Simulation summary

We ran PBE on natisite-type lithium titanium silicate (+1.5% (001) biaxial strain, out-of-plane dimension fixed) and found that its average electron effective mass is 2.32 mₑ. We ran PBE on Hf3Nb4 [Fmm2, no. 42] and found that its formation energy is 0.1 eV per atom. We ran LDA on Ni3Sn2Bi2 [Cm, no. 8] and found that its min. optical phonon freq. at Γ (imag. as negative) is 78.62 cm-1. When brannerite-type ZnV2O6 [C2/m] (at 4 GPa) is calculated with r2SCAN, the cell volume per atom is 11 Å³/atom. Experimentally, ZnV2O6 (C2) at ambient pressure has a volume of 11.07 Å³/atom (diffraction). We ran r2SCAN on wurtzite nickel oxide (at the lattice parameters of ZnO) and found that its calculated bandgap is 0.0 eV. As measured, unstrained NiO (phase not stated) has a band gap of 3.7 eV (from high-temperature measurements, conductivity and photoconductivity). We ran PBEsol on Si2N2O [Cmc21] (-1% biaxial strain in the (100) plane) and found that its ε(0) is 6. When Si2N2O (Cmc21) is measured, the static permittivity is 6.1 (ceramic, sintered with lithium oxide additive). When PtNiSi [F-43m, no. 216] is calculated with PBEsol, the formation energy is -0.2 eV per atom. When CaMnBi2 [P4/nmm, no. 129] is calculated with PBEsol, the a is 4.447 Å, the lattice parameter c is 10.53 Å, the calculated density is 8.179 g/cm3, the mean nearest-neighbour (NN) spacing is 3.003 Å, the smallest first-neighbour distance of calcium is 3.313 Å and the distance from Ca to its farthest first-shell neighbor is 3.502 Å. Experiment gives CaMnBi2 (P4/nmm) a = 4.5, c = 11.08 Å (diffraction). We ran PBE on Na5LiS6 [Amm2] (at 0.5 GPa) and found that its a is 5.327 Å, its b is 13.01 Å, its lattice parameter c is 7.476 Å, its calculated density is 2.014 g/cm3, its mean nearest-neighbour (NN) spacing is 2.487 Å and its smallest first-neighbour distance of sodium is 2.850 Å. When In4TeSeS2 [P3m1, no. 156] (P3m1-type order, 25% pairs of dissimilar atoms) is calculated with PBE+D3(BJ), the a is 4.031 Å, the lattice parameter c is 16.66 Å, the calculated density is 5.170 g/cm3 and the mean nearest-neighbour (NN) spacing is 2.650 Å. We ran LDA on RuBiO3 [Pm-3m, no. 221] and found that its total magnetic moment per atom is 0.2 Bohr magnetons per atom. When BaTaO3 [Pm-3m, no. 221] is calculated with r2SCAN, the cell volume per atom is 14 Å³/atom.